- intermetallic TiNiZnIn (F-43m), (110) face, 6.6 Å film: PBEsol work function Φ 4.57 eV
- Bi2In2Sb2Te9, cadmium on the bismuth site in a sheet, 1 in 4: PBEsol substitution energy E_sub 0.39 eV
- intermetallic Ba5AgZn4 (P4/mmm): PET-OMat-S (machine-learned potential) formation energy per atom -0.19 eV atom⁻¹
- intermetallic V5Co8 (R-3m): PBEsol formation energy per atom -0.13 eV atom⁻¹
- Hf3TaNb2C6 (C2/m), (010) surface, 4.8 Å film: HSE12s (remark: doubtful: it includes the strain energy of another functional's geometry) surface energy per unit area 3.86 J/m2
- Cu2ZnGeS2Te2 (Fmm2): r²SCAN electronic DOS in a window of about ±0.4 eV centered on the Fermi energy 0.118 states/eV per atom
- intermetallic NbW3Mo (Fmm2): HSE06 (remark: doubtful: it includes the strain energy of another functional's geometry) formation energy per atom -0.04 eV atom⁻¹
- TaAlSi, (0001) film, about 11 Å thick, with Ge for the outermost Al: HSE06 calculated VBM–CBM gap 0.00 eV
- orthorhombic calcium metagermanate perovskite, strontium on the calcium site, 1 in 8: HSE06 substitution energy E_sub 0.46 eV
- MgCdTe2 (magnesium cadmium telluride) (C2/m), neutral magnesium-on-cadmium antisite defect, 48-atom cell, from the pure elements: LDA ΔEf -1.09 eV
- RbNbCl6 (rubidium niobium chloride) (R-3m), (11-20) face, 19.2 Å film: LDA conduction band minimum below the vacuum level 5.43 eV
- NiAs-type TiSe (P63/mmc), Re substituting for Ti, 1 in 18: optB88-vdW (remark: doubtful: it includes the strain energy of another functional's geometry) substitution energy E_sub 3.57 eV
- Ga7P6As (Cm), Te substituting for P (site 4 of 6), 1 in 12: LDA calculated widest band gap in the vicinity of the Fermi level 1.222 eV, calculated electronic gap between occupied and empty levels 0.000 eV
- intermetallic W2CoPt (I4/mmm): r2SCAN+rVV10 cell volume per atom 14.0 Å³/atom
- intermetallic BaSrGa2Al2 (P4mm), neutral gallium monovacancy (site 2 of 2), 24-atom cell, from the pure elements: r²SCAN ΔEf 2.06 eV
- ScPtAgIn (F-43m), (110) surface, 4.7 Å film: r²SCAN average distance from each atom to its closest neighbor 2.719 Å, vertical distance between the film's topmost and bottommost nuclei 2.977 Å, minimum nearest-neighbour distance 2.592 Å
- Rb4Cd4O2Se3S (P1): HSE06 formation energy per atom -1.08 eV atom⁻¹
- MgZn2S2Te (P3m1), neutral Mg vacancy, 54-atom cell, from the pure elements: AM05 (remark: doubtful: it includes the strain energy of another functional's geometry) ΔEf 3.88 eV
- Hf3S4Te2 (P-3m1), neutral tellurium monovacancy, 36-atom cell: rVV10 electronic DOS in a window of about ±0.4 eV centered on the Fermi energy 0.320 states/eV per atom
- LaRuFeSi2 (lanthanum ruthenium iron silicide) (I-4m2): r²SCAN electronic DOS in a window of about ±0.2 eV centered on the Fermi energy 0.507 states/eV per atom
- intermetallic ZrNiAuAl (P-3m1): SevenNet-0 (machine-learned potential) (remark: without LO-TO splitting) maximum zone-center phonon frequency (no LO-TO splitting) 283 1/cm
- intermetallic NbNi3 (Fmmm): PBEsol cell volume per atom 11.9 Å³/atom; vs measured: NbNi3 (Pmmn): volume 12.32 Å³/atom (diffraction)
- ScInS3 (P21/m), sheet, 1 layer: GW (G0W0 from r2SCAN) calculated VBM–CBM gap 4.01 eV
- Hf2GaAs3 (hafnium gallium arsenide) (P-4m2): r²SCAN electronic DOS in a window of about ±0.4 eV centered on the Fermi energy 0.332 states/eV per atom
- InGa2B2Sb5 (R3m): MACE-MPA-0 (machine-learned potential) formation energy per atom 0.24 eV atom⁻¹
- Cs2CrF6 (Fm-3m), (110) surface, 6.3 Å film: PBEsol surface energy per unit area 0.14 J/m2
- intermetallic RhNi4 (I4/mmm), (110) face, 3.6 Å film: PBEsol average distance from each atom to its closest neighbor 2.366 Å, vertical distance between the film's topmost and bottommost nuclei 1.824 Å, minimum nearest-neighbour distance 2.332 Å
- Lu2GeSiO7 (Cm), neutral oxygen monovacancy (site 1 of 5), 33-atom cell, from the pure elements: PBEsol ΔEf 3.97 eV
- WMoS3Se (C2/m), sheet, 1 layer: r2SCAN+D3(BJ) conduction-band effective mass 0.40 m0
- ZrNi2Si2 (zirconium nickel silicide) (I4/mmm), rhenium on the nickel site, 1 in 10: PBEsol electronic DOS in a window of about ±0.4 eV centered on the Fermi energy 0.549 states/eV per atom
- ScZrTiNbC4 (Imma): PBEsol electronic DOS in a window of about ±0.4 eV centered on the Fermi energy 0.185 states/eV per atom, maximum zone-centre vibrational frequency of the computational cell 720.1 1/cm, mixing enthalpy with respect to Imma ScZr2NbC4 and Imma ScTi2NbC4 35.77 meV/atom
- intermetallic NbMnCoGa (F-43m), neutral manganese monovacancy, 32-atom cell: PBEsol (remark: doubtful: the average over energy may be far from the value at the Fermi level itself, and can even change the other way) electronic DOS in a window of about ±0.4 eV centered on the Fermi energy 0.691 states/eV per atom